{"formula": "O3-sodium cobalt oxide(11-20)", "sg": "R-3m", "case": "film thickness 10.1 Å", "xc": "DFT-PBE", "remark": "doubtful: it includes the strain energy of another functional's geometry", "surface energy γ [J/m^2]": 1.58}
{"formula": "ordered In0.5Ga0.5Te", "case": "2D form", "xc": "MS2", "CBM depth below vacuum [eV]": 3.83}
{"formula": "wurtzite aluminum phosphide(10-10)", "sg": "P6_3mc", "case": "film thickness 6.7 Å", "xc": "DFT-PBE", "CBM depth below vacuum [eV]": 3.91}
{"formula": "Ga3AlN3As", "sg": "P3m1", "xc": "DFT-PBEsol", "density of states within about 0.4 eV of the Fermi energy [states/eV per atom]": 0.139}
{"formula": "Sc2Hf2CuAg3", "sg": "I4mm", "xc": "rev-vdW-DF2", "density of states within about 0.4 eV of the Fermi energy [states/eV per atom]": 1.075, "energy of mixing ΔE_mix (reference states: ScHfCu2 and ScHfAg2, both in space group P4/mmm) [meV per atom]": 11.87}
{"formula": "ordered Ga0.2Al0.8N", "sg": "R3m", "xc": "PBEsol0", "calculated largest E_g near the Fermi energy [eV]": 4.793, "calculated occupied-unoccupied gap [eV]": 4.793}
{"formula": "InTe", "sg": "P63/mmc", "case": "sheet, 3 layers", "xc": "PW91", "calculated band gap E_g [eV]": 0.66, "expt.": "InTe (P63/mmc): band gap = 1.8 eV (film, 2 layers, scanning tunnelling spectroscopy)"}
{"formula": "TiCu", "sg": "P-6m2", "xc": "PET-MAD-S 1.6 (machine-learned potential)", "frequency of the lowest Γ-point optical mode (negative values denote imaginary frequencies) [cm^-1]": 131.6}
{"formula": "TaGa3", "sg": "I4/mmm", "case": "(100) surface, 7.7 Å film", "xc": "DFT-PBE", "density of states within about 0.2 eV of the Fermi energy [states/eV per atom]": 0.492}
{"formula": "TaSnS2Se2", "sg": "Pm", "xc": "DFT (LDA)", "density of states within about 0.2 eV of the Fermi energy [states/eV per atom]": 0.396}
{"formula": "HfWO4(100)", "sg": "P2_1", "case": "film thickness 9.9 Å", "xc": "PET-MAD-S 1.6+D3(BJ) (machine-learned potential)", "surface energy γ [J/m^2]": 1.60}
{"formula": "aluminum nitride", "case": "2D form", "xc": "rVV10", "CBM depth below vacuum [eV]": 2.67}